Formula  Symmetry  System  experiment  Theory  Remark  Result
CoPd  P3m1  -  CoPd (alloy, Fm-3m): ordered moment 2 μB (for Co, neutron diffuse scattering)  RPBE  -  density of states within about 0.2 eV of the Fermi level 1.174 states/eV per atom; spin polarisation near the Fermi level -66.76 %; largest spin moment on one atom 2.012 μB
Li2SbNbO6  R-3  +2% uniaxial strain along [11-20], other dimensions held  -  DFT (PBEsol)  doubtful  mean electron effective mass 0.71 m_e
InAlO3  R3m, No. 160  biaxially strained by -3% in the (11-20) plane, cell otherwise fixed  -  HSE06@PBE  -  calculated smallest direct gap 4.623 eV
RuNiGe2  P2_1, No. 4  under an applied pressure of 4 GPa  -  DFT (PBE)  -  volume 13 Å³/atom